Computed values

## Al2Ag5 in #15
r2SCAN results
mean atomic volume: 17 Å³/atom

## Li2InAlSSe3 in P1
r2SCAN results
mean atomic volume: 24 Å³/atom

## Cu2BaSiSe4 in #23
SevenNet-0 (machine-learned potential) results
mean atomic volume: 25 Å³/atom

## MgSe in #166
PET-MAD-S 1.6+D3(BJ) (machine-learned potential) results
mean atomic volume: 28 Å³/atom

## Sc2CoIn8 in P4/mmm
GAM results
mean atomic volume: 23 Å³/atom

## WTi in Cmm2
PBEsol results
mean atomic volume: 16 Å³/atom

## ilmenite-type ZnSnO3 in R-3, -0.5% uniaxial strain along [0001]
rigid-ion Morse (force field) results
mean atomic volume: 11 Å³/atom

## KBiHf2O6 in Amm2
r2SCAN results
mean atomic volume: 14 Å³/atom

## MnFeSi2 in P21
PET-OMat-S (machine-learned potential) results
mean atomic volume: 11 Å³/atom

## CuAuK2Se2 in #12
PBEsol results
mean atomic volume: 30 Å³/atom

## Mn3Ge in #221
LDA results
mean atomic volume: 11 Å³/atom

## V3TaCs4N8 in #115
r2SCAN results
mean atomic volume: 19 Å³/atom

## C51H33Cl3O4S4 in #1, at 2 GPa
HSE06+D3 results
mean atomic volume: 10 Å³/atom
experiment: C51H33Cl3O4S4 (P1) at ambient pressure: volume 11.00 Å³/atom (150 K, diffraction)

## Mo2W3Ta2 in #166, biaxial ε∥ = -2%, (0001) plane
EAM (force field) results
mean atomic volume: 16 Å³/atom

## Pb2IrCa in #63, biaxial ε∥ = -2%, (001) plane
r2SCAN results
mean atomic volume: 24 Å³/atom

## IrBO3 in #167
HSE06 results
mean atomic volume: 9 Å³/atom

## Pd3PtP in #12, biaxial ε∥ = +2%, (001) plane
optB86b-vdW results
mean atomic volume: 16 Å³/atom

## GaMoZr4 in #124
MACE-MPA-0 (machine-learned potential) results
mean atomic volume: 21 Å³/atom

## CaKSbCl6 in #149
r2SCAN results
mean atomic volume: 32 Å³/atom

## MoCo3SiGe3 in P1, at 7.5 GPa
PBEsol results
mean atomic volume: 12 Å³/atom

## Ge6Si3C in #160
r2SCAN results
mean atomic volume: 20 Å³/atom

## RhNb8 in #69
MACE-MPA-0 (machine-learned potential) results
mean atomic volume: 18 Å³/atom

## MoPd9Au2 in I4/mmm
MACE-MPA-0 (machine-learned potential) results
mean atomic volume: 16 Å³/atom

## AgAlTe2 in I-42d, -3% biaxial strain in the (100) plane
r2SCAN results
mean atomic volume: 30 Å³/atom
experiment: unstrained AgAlTe2 (I-42d): volume 29.31 Å³/atom (diffraction)

## Ca2RuBiO6 in Fm-3m
HSE06 results
mean atomic volume: 14 Å³/atom

## Cd2Ni2NbTi in #164
PET-OMat-S (machine-learned potential) results
mean atomic volume: 16 Å³/atom

## ordered Hg0.6Zn0.4Se in #8
vdW-DF2 results
mean atomic volume: 30 Å³/atom

## SnMnS4 in #10, without spin polarization
rev-vdW-DF2 results
mean atomic volume: 19 Å³/atom

## CaC2 in #139, biaxial ε∥ = -1.2%, (110) plane
PBEsol results
mean atomic volume: 15 Å³/atom
experiment: unstrained CaC2 (P-1): volume 16.32 Å³/atom (diffraction)

## Cd2La2Ge in #63, -0.75% uniaxial strain parallel to [100]
PBEsol results
mean atomic volume: 27 Å³/atom

## C6H16ClIN2Zn in #15, at 3 GPa
SevenNet-l3i5+D3(BJ) (machine-learned potential) results
mean atomic volume: 9 Å³/atom
experiment: C6H16ClIN2Zn (C2/c) at ambient pressure: volume 10.90 Å³/atom (100 K, diffraction)

## C6H4Te4 in #14
rVV10 results
mean atomic volume: 18 Å³/atom